Computed values

ordered InSe$_{0.75}$S$_{0.25}$ in P3m1 / WC / hole mass (harmonic mean over directions): 0.141 m_e
B2 AlRu, -3% uniaxial strain along [111], other dimensions held / GGA-PBEsol / density of states within about 0.2 eV of the Fermi level: 0.739 states/eV per atom / mean Fermi velocity: 5.881 10⁵ m/s / energy relative to the unstrained cell: 16.79 meV/atom / uniaxial stress, positive in tension: -14.05 GPa
bcc Sn in Im-3m / r2SCAN+D3(BJ) / density of states within about 0.4 eV of the Fermi level: 0.556 states/eV per atom
MgGeN$_2$ in P3m1 / GGA-PBE (remark: without LO-TO splitting) / highest zone-center phonon frequency: 794 cm⁻¹
Sc$_3$C$_2$F in P$\bar{3}$m1, P3m1 order with 17% unlike pairs / r²SCAN / density of states within about 0.4 eV of the Fermi level: 0.474 states/eV per atom / energy relative to the P-3m1 order with 33% unlike pairs: 345.2 meV/atom
GeO2 in Pccn, +4.5% biaxial strain in the (001) plane / r²SCAN / lattice constant a: 5.195 Å / lattice constant b: 9.167 Å / lattice constant c: 8.355 Å / density: 3.493 g/cm³ / mean distance to the nearest neighbour: 1.746 Å / shortest distance from Ge to its first shell of neighbours: 1.733 Å [expt.: unstrained GeO2 (α, tetragonal, P42/mnm): density = 6.239 g/cm³ (293 K)]
beta-SnSe in Cmcm / GGA-PBE (remark: doubtful) / calculated smallest direct gap: 0.835 eV [expt.: SnSe (orthorhombic (GeS-type, Pnma)): smallest direct gap = 1.07 eV (single crystal, 20 K, photoreflectance)]
BaSnTi$_2$O$_6$ in P4/mmm / GGA-PBEsol / bulk modulus: 185 GPa
Ag$_6$InSn in P4/mmm / GGA-PBE / bulk modulus: 78 GPa
ZrSi$_2$Ge$_3$ in P3m1 / GGA-PBE / volume: 24.2 Å³ per atom
In$_3$P$_2$Sb in P3m1 / GGA-PBEsol / volume: 28.3 Å³ per atom
Cs$_4$CdAsP in R3m / r²SCAN / density: 3.777 g/cm³ / mean distance to the nearest neighbour: 3.132 Å / lattice constant a: 6.300 Å / lattice constant c: 28.78 Å / mean distance from the Cs site to its first shell of neighbours: 4.024 Å
ordered Mg$_{0.5}$Zn$_{0.5}$Se in R3m / MACE-MPA-0+D3(BJ) (machine-learned potential) (remark: without LO-TO splitting) / highest zone-center phonon frequency: 293 cm⁻¹
ZrTi$_2$Zn$_2$Sn$_2$ in Fmmm / GGA-PBE / longest distance from Ti to its first shell of neighbours: 2.896 Å
HfNi5 in F-43m, at 10 GPa / GGA-PBE / lattice constant a: 6.579 Å / density: 11.01 g/cm³ / mean distance to the nearest neighbour: 2.448 Å / mean distance from the Ni site to its first shell of neighbours: 2.498 Å [expt.: HfNi5 (fcc, F-43m) at ambient pressure: a = 6.69 Å]
Li$_3$PS$_2$Se$_2$ in Fmm2, -3% uniaxial strain along [001] / GGA-PBE / volume: 21.5 Å³ per atom
GdYNi$_2$P$_8$ in I4/mmm / PBE+U / formation energy: -0.19 eV per atom
YGaO$_3$ in C2/m / MACE-MPA-0 (machine-learned potential) / bulk modulus: 126 GPa
HfGeSi2O8 in Pm / GGA-PBEsol / lattice constant a: 4.385 Å / lattice constant b: 2.871 Å / lattice constant c: 8.925 Å / density: 6.434 g/cm³ / mean distance to the nearest neighbour: 1.837 Å / β of the conventional cell: 90.01 °
Sr$_2$HfSnO$_6$ in C2/m / TPSS / calculated band gap: 4.00 eV
Ga4As3Bi in Pmm2, at 8 GPa / GGA-PBEsol / volume: 22.2 Å³ per atom
InGa$_3$Se$_3$S in P3m1, -1.6% biaxial strain in the (0001) plane / PBE+D3(BJ) / volume: 24.3 Å³ per atom
Cd2SnMgO4 in Pmm2, +0.8% biaxial strain in the (001) plane / PET-MAD-S 1.6 (machine-learned potential) / energy relative to the unstrained cell: 0.746 meV/atom / mean in-plane stress, positive in tension: 0.934 GPa
TiSiO$_4$ in P2 / r²SCAN / calculated band gap: 4.50 eV